crystal & symmetry & system & method & remark & result & lab value \\
\hline
Na$_{3}$HF$_{2}$ & Immm, orthorhombic & -0.8% axial strain in the [001] direction & N12-SX & - & theoretical E$_{g}$^dir 7.002 eV & - \\
chalcopyrite MgSiN$_{2}$ & - & +4.5% axial strain in the [110] direction & GAM & - & mean atomic volume 11 Å3/atom & - \\
cubic MgTi$_{2}$O$_{4}$ & - & -1% axial strain in the [001] direction & r2SCAN & - & electronic density of states near the Fermi level (within about 0.4 eV) 0.588 states/eV per atom; elastic strain energy 0.447 meV atom⁻¹; longitudinal stress in uniaxial tension (+) or compression (−) -1.295 GPa & - \\
NaSe & R3m, rhombohedral & - & HSEsol & - & theoretical E$_{g}$^dir 1.278 eV & - \\
Si$_{4}$GeSn$_{3}$ & R3m, rhombohedral & +2% equibiaxial strain in (0001), other strain components zero & r2SCAN & - & softest optical mode frequency at q = 0 (negative if unstable) 39.69 cm-1 & - \\
Al$_{3}$BN$_{3}$P & P3m1, trigonal & - & HISS & - & mean atomic volume 11 Å3/atom & - \\
Ba$_{2}$HgSOBr$_{2}$ & Cm, monoclinic & - & PBEsol & doubtful: the cell and its end members may not have kept one structure & enthalpy of mixing ΔH$_{mix}$ from the C2/m end members Ba$_{2}$HgO$_{2}$Br$_{2}$ and Ba$_{2}$HgS$_{2}$Br$_{2}$ 38.71 meV atom⁻¹ & - \\
Pb2Cd2S3Te & Pm & - & r2SCAN & - & softest optical mode frequency at q = 0 (negative if unstable) 23.08 cm-1 & - \\
SnGeO$_{4}$ & I$\bar{4}$m2, tetragonal & biaxially strained by -0.8% in the (001) plane & rigid-ion Morse (force field) & - & elastic strain energy 1.671 meV atom⁻¹; mean in-plane stress σ$_{∥}$ (positive = tensile) -2.878 GPa & - \\
ZrRhAl5 & P4/mmm & - & HSE06 & - & electronic density of states near the Fermi level (within about 0.2 eV) 0.249 states/eV per atom & - \\
Ga3AlSbAs3 & Amm2 & - & PET-MAD-S 1.6 (machine-learned potential) & - & formation enthalpy -0.4 eV/atom & - \\
ZrCu5Ga & P4/mmm & - & HSE06 & doubtful: it relaxed to a cell whose proportions differ from the given one's by over 8% & mean atomic volume 15 Å3/atom & - \\
In2Se2BrI & Cm & - & rVV10 & doubtful: it relaxed to a cell whose proportions differ from the given one's by over 8%; without LO-TO splitting & highest-frequency Γ mode without LO–TO splitting 222 cm-1 & - \\
YSc$_{2}$InN$_{4}$ & I4/mmm, tetragonal & - & PET-MAD-S 1.6 (machine-learned potential) & - & softest optical mode frequency at q = 0 (negative if unstable) 161.9 cm-1 & - \\
AuCd4 & I4/mmm & - & r2SCAN & - & mean atomic volume 21 Å3/atom & - \\
Mg$_{2}$Cu & P6$_{3}$/mmc, hexagonal & - & PBEsol & - & ρλ along the c-axis 10.59 10⁻¹⁶ Ω m² & - \\
GaAl$_{3}$AsSb$_{3}$ & P3m1, trigonal & - & PBEsol & - & C$_{44}$ 23.31 GPa; VRH Poisson's ratio 0.282; calculated Vickers hardness (empirical relation) 4.275 GPa; longitudinal acoustic velocity (polycrystalline average) 4.587 km/s; transverse elastic wave velocity in the polycrystal 2.528 km/s; Debye temperature (elastic) 277.3 K & - \\
ZrGeO$_{4}$ & I4$_{1}$/a, tetragonal & biaxially strained by -1.6% in the (100) plane & HSE06 & - & theoretical E$_{g}$^dir 5.989 eV; elastic strain energy 6.774 meV atom⁻¹; mean in-plane stress σ$_{∥}$ (positive = tensile) -6.681 GPa & - \\
Ge$_{3}$Si$_{11}$ & R3m, rhombohedral & - & r2SCAN & - & mean atomic volume 21 Å3/atom & - \\
CaCdYZn & P4mm, tetragonal & - & PBEsol & without LO-TO splitting & highest-frequency Γ mode without LO–TO splitting 178 cm-1 & - \\
Ta$_{2}$W$_{4}$Nb & R$\bar{3}$m, rhombohedral & - & PET-OMat-S (machine-learned potential) & - & formation enthalpy -0.1 eV/atom & - \\
Mg$_{2}$Hg$_{2}$SSe$_{3}$ & P3m1, trigonal & biaxially strained by -1% in the (10$\bar{1}$0) plane & PBEsol & - & mean atomic volume 26 Å3/atom & - \\
Al2Ru & Pmmm & - & rev-vdW-DF2 & - & theoretical band gap E$_{g}$ 0.0 eV & Al2Ru (Fddd): band gap = 0.3 eV (polycrystal, 95% dense, Arrhenius fit of resistivity above 500 K) \\
LuCuSi & P6$_{3}$/mmc, hexagonal & - & HSE12s+SOC & - & electronic density of states near the Fermi level (within about 0.2 eV) 0.208 states/eV per atom & - \\
Pb3Hg2SeTe4 & R-3m & - & PBEsol & - & formation enthalpy -0.2 eV/atom & - \\
Ca$_{2}$La$_{4}$Sn$_{2}$ON & I4/mmm, tetragonal & - & r2SCAN & without LO-TO splitting & highest-frequency Γ mode without LO–TO splitting 338 cm-1 & - \\
InB$_{4}$P$_{3}$As$_{2}$ & Imm2, orthorhombic & - & GFN1-xTB (tight binding) & - & softest optical mode frequency at q = 0 (negative if unstable) -105.3 cm-1 & - \\
AlB2-type MgB$_{2}$ & - & - & BLYP & - & mean atomic volume 10 Å3/atom & volume = 9.68 Å³/atom (diffraction) \\
SrCaNI & P6$_{3}$mc, hexagonal & - & r2SCAN & - & formation enthalpy -1.4 eV/atom & - \\
Rb$_{2}$Li$_{2}$SrP$_{2}$ & R$\bar{3}$m, rhombohedral & - & r2SCAN & - & formation enthalpy -0.7 eV/atom & - \\
NbCo$_{4}$Al & F$\bar{4}$3m, cubic & +1.5% axial strain in the [001] direction & MACE-MPA-0 (machine-learned potential) & - & softest optical mode frequency at q = 0 (negative if unstable) 14.10 cm-1 & - \\
Sr3Hf3Sb2P4 & P-1 & on the lattice of Ba3Hf3Sb2P4 & HSE06 & - & electronic density of states near the Fermi level (within about 0.4 eV) 0.104 states/eV per atom & - \\